formula & space group & theory & remark & result & experiment \\
\hline
EuBi6Ge5Te15 & P31m & r²SCAN+rVV10 & the magnetic order is undecided & maximum magnetic moment on an individual atom 6.84 μ_B; μ0M 0.09 T; E(lowest non-FM order) − E(FM) 0.0 meV per magnetic atom & - \\
manganese(II) tantalate & P42/mnm, No. 136 & PBE0 & - & maximum magnetic moment on an individual atom 4.22 μ_B; μ0M 0.00 T; E(lowest non-FM order) − E(FM) -4 meV per magnetic atom & - \\
M-type GdTaO4 & C2/c & r2SCAN meta-GGA & - & maximum magnetic moment on an individual atom 6.87 μ_B; μ0M 0.00 T; E(lowest non-FM order) − E(FM) -1 meV per magnetic atom & saturation moment per atom = 1.147 μB (powder, saturating magnetisation at 2 K and 9 T) \\
Fe7Co8Al & Pm-3m & r2SCAN meta-GGA & - & maximum magnetic moment on an individual atom 3.09 μ_B; μ0M 2.19 T; absolute spin polarisation at the Fermi level 25 %; E(lowest non-FM order) − E(FM) 323 meV per magnetic atom & - \\
barium cobalt tantalate & P-3m1, No. 164 & r²SCAN+U & the magnetic order is undecided & maximum magnetic moment on an individual atom 2.65 μ_B; μ0M 0.00 T; E(lowest non-FM order) − E(FM) 0.0 meV per magnetic atom & saturation moment per atom = 0.1033 μB (hexagonal (trigonal) triple perovskite, powder, 2.1 K, magnetisation isotherm) \\
Mn8Co13Sb8 & F-43m & r2SCAN meta-GGA & - & maximum magnetic moment on an individual atom 3.59 μ_B; μ0M 1.17 T; absolute spin polarisation at the Fermi level 29 %; E(lowest non-FM order) − E(FM) 65 meV per magnetic atom & - \\
LiFeIr2 & Fm-3m, No. 225 & r2SCAN meta-GGA & - & maximum magnetic moment on an individual atom 3.20 μ_B; μ0M 0.00 T; absolute spin polarisation at the Fermi level 0.00 %; E(lowest non-FM order) − E(FM) -104 meV per magnetic atom & - \\
Al2Mo2O8(AsO4) & C2/c, No. 15 & r²SCAN+U & the magnetic order is undecided & maximum magnetic moment on an individual atom 0.19 μ_B; μ0M 0.04 T; E(lowest non-FM order) − E(FM) 0.0 meV per magnetic atom & - \\
LiCr4N5 & I4/m, No. 87 & r2SCAN meta-GGA & - & maximum magnetic moment on an individual atom 2.04 μ_B; μ0M 0.00 T; absolute spin polarisation at the Fermi level 0.00 %; E(lowest non-FM order) − E(FM) -71 meV per magnetic atom & - \\
Rb2MgAlGe2 & Pccm, No. 49 & r2SCAN meta-GGA & the magnetic order is undecided & maximum magnetic moment on an individual atom 0.09 μ_B; μ0M 0.03 T; absolute spin polarisation at the Fermi level 9 %; E(lowest non-FM order) − E(FM) 4 meV per magnetic atom & - \\
CCPSe & C2, No. 5 & r²SCAN+rVV10 & the magnetic order is undecided & maximum magnetic moment on an individual atom 2.92 μ_B; μ0M 0.16 T; E(lowest non-FM order) − E(FM) 0.0 meV per magnetic atom & - \\
InV3O8 & P1, No. 1 & r²SCAN+U & - & maximum magnetic moment on an individual atom 0.83 μ_B; μ0M 0.16 T & - \\
Sr2NbO4 & I4/mmm, No. 139 & r²SCAN+rVV10 & - & maximum magnetic moment on an individual atom 0.31 μ_B; μ0M 0.00 T; absolute spin polarisation at the Fermi level 0.00 %; E(lowest non-FM order) − E(FM) -8 meV per magnetic atom & - \\
Fe2Mo3O12 & Pbcn & r²SCAN+U & - & maximum magnetic moment on an individual atom 4.03 μ_B; μ0M 0.00 T; E(lowest non-FM order) − E(FM) -7 meV per magnetic atom & Fe2Mo3O12 (P21/c): ordered moment = 4.34 μB (for Fe, neutron diffraction) \\
ScRu2 & Fd-3m & r2SCAN meta-GGA & the magnetic order is undecided & maximum magnetic moment on an individual atom 0.20 μ_B; μ0M 0.07 T; absolute spin polarisation at the Fermi level 40 %; E(lowest non-FM order) − E(FM) 3 meV per magnetic atom & - \\
Ca3Y7Ge6 & P312, No. 149 & r2SCAN meta-GGA & - & maximum magnetic moment on an individual atom 0.04 μ_B; μ0M 0.02 T; absolute spin polarisation at the Fermi level 45 % & - \\
Fe2TiGa & Fm-3m, No. 225 & r2SCAN meta-GGA & - & maximum magnetic moment on an individual atom 2.57 μ_B; μ0M 0.82 T; absolute spin polarisation at the Fermi level 67 % & - \\
Ca7CuZn8O16 & P21, No. 4 & r²SCANh & the magnetic order is undecided & maximum magnetic moment on an individual atom 0.69 μ_B; μ0M 0.03 T; E(lowest non-FM order) − E(FM) 1 meV per magnetic atom & - \\
Sr9Pb3Ir8O36 & R3 & r2SCAN meta-GGA & - & maximum magnetic moment on an individual atom 0.95 μ_B; μ0M 0.00 T & - \\
NbV7S14 & P-3, No. 147 & r2SCAN meta-GGA & the magnetic order is undecided & maximum magnetic moment on an individual atom 1.38 μ_B; μ0M 0.32 T; absolute spin polarisation at the Fermi level 78 %; E(lowest non-FM order) − E(FM) 0.0 meV per magnetic atom & - \\
TiVZnC & P63mc, No. 186 & r2SCAN meta-GGA & the magnetic order is undecided & maximum magnetic moment on an individual atom 0.13 μ_B; μ0M 0.05 T; absolute spin polarisation at the Fermi level 19 %; E(lowest non-FM order) − E(FM) 1 meV per magnetic atom & - \\
SrScSb & I4/mmm, No. 139 & r2SCAN meta-GGA & the magnetic order is undecided & maximum magnetic moment on an individual atom 0.51 μ_B; μ0M 0.10 T; absolute spin polarisation at the Fermi level 51 %; E(lowest non-FM order) − E(FM) 2 meV per magnetic atom & - \\
NiV11O18 & P1, No. 1 & r2SCAN meta-GGA & the magnetic order is undecided & maximum magnetic moment on an individual atom 1.51 μ_B; μ0M 0.74 T; absolute spin polarisation at the Fermi level 100 %; E(lowest non-FM order) − E(FM) -18 meV per magnetic atom & - \\
Ni17AgSn4Se4 & P4mm & r2SCAN meta-GGA & the magnetic order is undecided & maximum magnetic moment on an individual atom 0.30 μ_B; μ0M 0.03 T; absolute spin polarisation at the Fermi level 3 %; E(lowest non-FM order) − E(FM) -1 meV per magnetic atom & - \\
Mg6PdTe35O78 & P1 & r2SCAN meta-GGA & - & maximum magnetic moment on an individual atom 0.12 μ_B; μ0M 0.00 T; E(lowest non-FM order) − E(FM) 1 meV per magnetic atom & - \\
CsLi3Ba4Sb3 & P-6m2, No. 187 & r²SCAN+rVV10 & the magnetic order is undecided & maximum magnetic moment on an individual atom 0.12 μ_B; μ0M 0.04 T; absolute spin polarisation at the Fermi level 19 % & - \\
HfFeAl & Imma, No. 74 & r2SCAN meta-GGA & - & maximum magnetic moment on an individual atom 2.31 μ_B; μ0M 0.35 T; absolute spin polarisation at the Fermi level 11 %; E(lowest non-FM order) − E(FM) 53 meV per magnetic atom & - \\
Sc10Nb6C15 & Im-3m, No. 229 & r2SCAN meta-GGA & - & maximum magnetic moment on an individual atom 0.02 μ_B; μ0M 0.02 T; absolute spin polarisation at the Fermi level 16 % & - \\
Cu11MnAs4S13 & I-4, No. 82 & r2SCAN meta-GGA & - & maximum magnetic moment on an individual atom 4.10 μ_B; μ0M 0.09 T; absolute spin polarisation at the Fermi level 63 %; E(lowest non-FM order) − E(FM) 8 meV per magnetic atom & - \\
Ba8Cu4(NO4)(AsO4)7 & Pm, No. 6 & r²SCAN+U & - & maximum magnetic moment on an individual atom 0.71 μ_B; μ0M 0.00 T; E(lowest non-FM order) − E(FM) -10 meV per magnetic atom & - \\
Cr3GeC6Te2 & P-6m2, No. 187 & r2SCAN meta-GGA & the magnetic order is undecided & maximum magnetic moment on an individual atom 3.47 μ_B; μ0M 0.25 T; absolute spin polarisation at the Fermi level 62 %; E(lowest non-FM order) − E(FM) -114.9 meV per magnetic atom & - \\
full-Heusler Ru2VGe & - & r2SCAN meta-GGA & the magnetic order is undecided & maximum magnetic moment on an individual atom 1.04 μ_B; μ0M 0.22 T; absolute spin polarisation at the Fermi level 98 %; E(lowest non-FM order) − E(FM) 4 meV per magnetic atom & - \\